* orthorhombic Ag2CaS4Si (space group I222, No. 23): GGA-PBEsol average volume per atom 20 Å^3/atom
* tetragonal Be4CdTe5 (beryllium cadmium telluride) (space group I-4m2, No. 119): HSE theoretical electronic band gap 2.6 eV
* CoPd3Si8 (space group Pm-3m): GGA-PBEsol incompressibility 153 GPa
* tetragonal ordered Cs1.5Rb0.5S (space group P-4m2, No. 115): r²SCAN hole effective mass m_h* harmonically averaged over directions 2.231 m0
* Hf2SnSiO8 (space group Cmm2): LAK (remark: doubtful: it includes the strain energy of another functional's geometry) formation energy per atom -3.1 eV per atom
* orthorhombic intermetallic W3Ta (space group Ama2, No. 40): EAM (force field) incompressibility 241 GPa
* ScGe2 (space group Cmcm), +3.6% uniaxial strain along [001]: HSE theoretical electronic band gap 0.0 eV [experiment: unstrained ScGe2 (Cmcm): band gap = 0 eV (a metal, no gap)]
* cubic KLi3TiS4 (potassium lithium titanium sulfide) (space group P-43m, No. 215): r²SCAN formation energy per atom -1.6 eV per atom
* rhombohedral Ge3Hf3N8 (space group R-3m, No. 166), biaxially strained by -1.5% in the (11-20) plane: OFR2 strain energy E_s 6.668 meV/atom, average in-plane stress (tensile positive) -5.736 GPa
* Sr2ScRuO6 (space group Fm-3m): rMS-RPBEl (remark: not the ground state) average volume per atom 13 Å^3/atom
* Na2MgZnSb2 (space group P-4m2): HSE theoretical electronic band gap 1.0 eV
* InGa5Sb6 (space group Pmm2): HSE theoretical electronic band gap 0.6 eV